Calculated properties

Formula & Space group & Case & Theory & Remark & Result & experiment \\
\hline
MgZn$_{7}$Te$_{8}$ & Pm & +1.6% strain applied along the [100] axis & GGA-PBEsol & - & length of lattice vector a 7.591 Å; b-axis lattice constant 4.284 Å; c 14.17 Å; volumetric mass density 5.416 g/cm^3; average nearest-neighbour interatomic distance 2.640 Å; smallest first-neighbour distance of magnesium 2.733 Å & - \\
trigonal Se & P3121 & - & r²SCAN+D3(BJ) & doubtful & length of lattice vector a 4.316 Å & a = 4.366, c = 4.954 Å (powder, X-ray diffraction reference card) \\
stannite-type CZTSe & - & under biaxial strain of +0.8% in the (001) plane & GGA-PBEsol & - & length of lattice vector a 5.710 Å; c 11.21 Å; volumetric mass density 5.696 g/cm^3; average nearest-neighbour interatomic distance 2.426 Å; smallest first-neighbour distance of zinc 2.465 Å; distance from Zn to its farthest first-shell neighbor 2.465 Å & unstrained Cu2ZnSnSe4 (stannite, I-42m): a = 5.681, c = 11.34 Å (300 K), density 5.67 g/cm³ (298 K) \\
GaAlSb$_{2}$ & Cm & -1.5% strain applied along the [010] axis & r2SCAN meta-GGA & - & length of lattice vector a 14.47 Å; b-axis lattice constant 4.295 Å; c 12.38 Å; volumetric mass density 4.874 g/cm^3; average nearest-neighbour interatomic distance 2.654 Å; smallest first-neighbour distance of gallium 2.647 Å & - \\
Li$_{16}$Nb$_{2}$N$_{8}$O & R-3 & under biaxial strain of +0.8% in the (0001) plane & GGA-PBE & - & length of lattice vector a 6.022 Å; c 25.28 Å; volumetric mass density 2.666 g/cm^3; average nearest-neighbour interatomic distance 2.017 Å; smallest first-neighbour distance of oxygen 1.950 Å; distance from O to its farthest first-shell neighbor 2.054 Å & unstrained Li16Nb2N8O (R-3): a = 5.984 Å (single crystal, single-crystal diffraction) \\
SrAl$_{4}$ & I4/mmm & under biaxial strain of -1.5% in the (110) plane & GGA-PBEsol & - & length of lattice vector a 4.402 Å; c 11.03 Å; volumetric mass density 3.039 g/cm^3; average nearest-neighbour interatomic distance 2.749 Å; smallest first-neighbour distance of aluminum 2.557 Å; distance from Al to its farthest first-shell neighbor 2.652 Å & unstrained SrAl4 (BaAl4 type (D1_3), I4/mmm): a = 4.46 Å (X-ray diffraction); unstrained SrAl4 (I4/mmm): density 2.948 g/cm³ (X-ray density) \\
H2HgSnO4 & Pmc2_1 & under biaxial strain of +2% in the (001) plane & r2SCAN meta-GGA & - & length of lattice vector a 3.337 Å; b-axis lattice constant 5.013 Å; c 10.82 Å; volumetric mass density 7.071 g/cm^3; average nearest-neighbour interatomic distance 1.450 Å; smallest first-neighbour distance of mercury 2.282 Å & - \\
calcite-type ScBO3 & R-3c & -1% biaxial strain in the (11-20) plane & GGA-PBE & - & length of lattice vector a 4.774 Å; c 15.32 Å; volumetric mass density 3.391 g/cm^3; average nearest-neighbour interatomic distance 1.534 Å; smallest first-neighbour distance of boron 1.386 Å; distance from B to its farthest first-shell neighbor 1.388 Å & unstrained ScBO3 (R-3c): a = 4.754, c = 15.277 Å (powder, X-ray diffraction at ambient conditions); unstrained ScBO3 (calcite type, R-3c): density 3.45 g/cm³ \\
LaTiSi$_{2}$ & Pmn2$_{1}$ & under biaxial strain of +0.5% in the (001) plane & GGA-PBE & - & length of lattice vector a 3.790 Å; b-axis lattice constant 7.799 Å; c 5.406 Å; volumetric mass density 5.049 g/cm^3; average nearest-neighbour interatomic distance 2.642 Å; smallest first-neighbour distance of lanthanum 2.982 Å & - \\
AgAsSe$_{2}$ & R-3m & at 1 GPa & r2SCAN meta-GGA & - & length of lattice vector a 3.878 Å; c 19.48 Å; volumetric mass density 6.691 g/cm^3; average nearest-neighbour interatomic distance 2.742 Å; smallest first-neighbour distance of arsenic 2.719 Å; distance from As to its farthest first-shell neighbor 2.719 Å & AgAsSe2 (R-3m) at ambient pressure: a = 3.915, c = 20.376 Å (diffraction) \\
TmHoMnB$_{2}$ & Pnma & - & GGA-PBE & - & length of lattice vector a 6.508 Å; b-axis lattice constant 5.124 Å; c 10.12 Å & - \\
Pb$_{3}$ZrTi$_{2}$O$_{9}$ & P4mm & under biaxial strain of +1.5% in the (001) plane & GGA-PBE & - & length of lattice vector a 3.981 Å; c 13.35 Å; volumetric mass density 7.479 g/cm^3; average nearest-neighbour interatomic distance 2.048 Å; smallest first-neighbour distance of zirconium 1.944 Å; distance from Zr to its farthest first-shell neighbor 2.076 Å & - \\
Eu3Ru6Al2 & Im-3m & - & PBE+U & - & length of lattice vector a 9.336 Å & - \\
MnFeNi$_{6}$ & Cmmm & under biaxial strain of +3% in the (001) plane & GGA-PBEsol & - & length of lattice vector a 7.209 Å; b-axis lattice constant 14.42 Å; c 3.381 Å; volumetric mass density 8.748 g/cm^3; average nearest-neighbour interatomic distance 2.457 Å; smallest first-neighbour distance of manganese 2.468 Å & - \\
Sb$_{4}$As$_{3}$I$_{3}$ & C2/m & under biaxial strain of -1% in the (001) plane & PBE+D3(BJ) & - & length of lattice vector a 21.05 Å; b-axis lattice constant 3.982 Å; c 7.019 Å; volumetric mass density 6.170 g/cm^3; average nearest-neighbour interatomic distance 2.799 Å; smallest first-neighbour distance of antimony 2.789 Å & - \\
TaNiAl & Amm2 & - & GGA-PBE & - & length of lattice vector a 7.985 Å; b-axis lattice constant 5.019 Å; c 8.467 Å & - \\
PdSe$_{2}$ (palladium diselenide) & Pa-3 & - & GGA-PBE & - & length of lattice vector a 6.268 Å; volumetric mass density 7.129 g/cm^3; average nearest-neighbour interatomic distance 2.500 Å; smallest first-neighbour distance of palladium 2.626 Å; distance from Pd to its farthest first-shell neighbor 2.626 Å & PdSe2 (distorted pyrite-type orthorhombic, Pbca): density 6.77 g/cm³ \\
TaReSi & Ima2 & under biaxial strain of +1.5% in the (100) plane & r2SCAN meta-GGA & - & length of lattice vector a 6.859 Å; b-axis lattice constant 11.69 Å; c 6.774 Å; volumetric mass density 14.50 g/cm^3; average nearest-neighbour interatomic distance 2.533 Å; smallest first-neighbour distance of rhenium 2.419 Å & TaReSi (orthorhombic TiFeSi-type, Ima2): a = 7.002, b = 11.614, c = 6.605 Å (diffraction, on the paper's own axes) \\
WMoN & R3m & at 4.5 GPa & GGA-PBEsol & - & length of lattice vector a 2.863 Å; c 14.85 Å; volumetric mass density 13.88 g/cm^3; average nearest-neighbour interatomic distance 2.133 Å; smallest first-neighbour distance of molybdenum 2.132 Å; distance from Mo to its farthest first-shell neighbor 2.132 Å & - \\
Ag$_{12}$Sn$_{3}$Sb & Pmm2 & -3% strain applied along the [100] axis & r2SCAN meta-GGA & - & length of lattice vector a 4.656 Å; b-axis lattice constant 6.158 Å; c 10.53 Å; volumetric mass density 9.746 g/cm^3; average nearest-neighbour interatomic distance 2.908 Å; smallest first-neighbour distance of silver 2.890 Å & - \\
rock-salt lead sulfide & - & at 2 GPa & GGA-PBEsol & - & length of lattice vector a 5.840 Å; volumetric mass density 7.977 g/cm^3; average nearest-neighbour interatomic distance 2.920 Å; mean bond length between the Pb site and its 6 nearest neighbours 2.920 Å & PbS (cubic, Fm-3m) at ambient pressure: density 7.6 g/cm³ (298 K); PbS (galena, Fm-3m) at ambient pressure: a = 5.92 Å \\
Ti3Pt3Ge2Si & I-4m2 & +1.5% biaxial strain in the (001) plane & GGA-PBE & - & length of lattice vector a 4.274 Å; c 17.57 Å; volumetric mass density 9.337 g/cm^3; average nearest-neighbour interatomic distance 2.582 Å; smallest first-neighbour distance of titanium 2.561 Å; distance from Ti to its farthest first-shell neighbor 2.607 Å & - \\
SbNbTe$_{4}$ & P-6m2 & +2.4% strain applied along the [1-100] axis & PBE+D3(BJ) & - & length of lattice vector a 3.732 Å; c 14.09 Å; volumetric mass density 7.216 g/cm^3; average nearest-neighbour interatomic distance 2.902 Å; smallest first-neighbour distance of niobium 2.795 Å; distance from Nb to its farthest first-shell neighbor 2.817 Å & - \\
BaTi$_{3}$O$_{6}$ & P4/mmm & - & GGA-PBEsol & - & length of lattice vector a 3.917 Å; c 7.632 Å; volumetric mass density 5.345 g/cm^3; average nearest-neighbour interatomic distance 2.064 Å & - \\
YScInN$_{3}$ & P3m1 & - & DFT-LDA & - & length of lattice vector a 3.298 Å; c 7.882 Å; volumetric mass density 6.502 g/cm^3; average nearest-neighbour interatomic distance 2.288 Å & - \\
RuFeZn2 & P4/mmm & at 6 GPa & GGA-PBE & - & length of lattice vector a 3.082 Å; c 5.448 Å; volumetric mass density 9.233 g/cm^3; average nearest-neighbour interatomic distance 2.564 Å; mean bond length between the Zn site and its 14 nearest neighbours 2.738 Å & - \\
TiW & P2$_{1}$/m & under biaxial strain of +1.5% in the (001) plane & GGA-PBEsol & - & length of lattice vector a 2.787 Å; b-axis lattice constant 4.530 Å; c 5.148 Å; volumetric mass density 12.07 g/cm^3; average nearest-neighbour interatomic distance 2.678 Å; smallest first-neighbour distance of tungsten 2.678 Å & - \\
Li$_{2}$HfMoO$_{4}$ & P-6m2 & - & GGA-PBEsol & - & length of lattice vector a 2.913 Å; c 10.47 Å; volumetric mass density 7.604 g/cm^3; average nearest-neighbour interatomic distance 2.075 Å & - \\
TiSi (titanium monosilicide) & Cmmm & -0.8% strain applied along the [001] axis & GGA-PBE & - & length of lattice vector a 3.654 Å; b-axis lattice constant 4.249 Å; c 3.772 Å; volumetric mass density 4.308 g/cm^3; average nearest-neighbour interatomic distance 2.626 Å; smallest first-neighbour distance of titanium 2.626 Å & unstrained TiSi (orthorhombic, Pnma): density 4.32 g/cm³ (theoretical density) \\
In$_{2}$TeSe & R3m & at 4 GPa & r²SCAN+D3(BJ) & - & length of lattice vector a 4.054 Å; c 24.57 Å; volumetric mass density 6.212 g/cm^3; average nearest-neighbour interatomic distance 2.691 Å; smallest first-neighbour distance of selenium 2.637 Å; distance from Se to its farthest first-shell neighbor 2.637 Å & - \\
Sc$_{5}$AlN$_{6}$ & C2/m & under biaxial strain of -1% in the (001) plane & GGA-PBEsol & - & length of lattice vector a 16.02 Å; b-axis lattice constant 3.088 Å; c 5.437 Å; volumetric mass density 4.383 g/cm^3; average nearest-neighbour interatomic distance 2.165 Å; smallest first-neighbour distance of nitrogen 2.105 Å & - \\
WTaSe$_{2}$Te$_{2}$ & P3m1 & at 8 GPa & rev-vdW-DF2 & - & length of lattice vector a 3.388 Å; c 12.63 Å; volumetric mass density 10.29 g/cm^3; average nearest-neighbour interatomic distance 2.609 Å; smallest first-neighbour distance of selenium 2.536 Å; distance from Se to its farthest first-shell neighbor 2.561 Å & - \\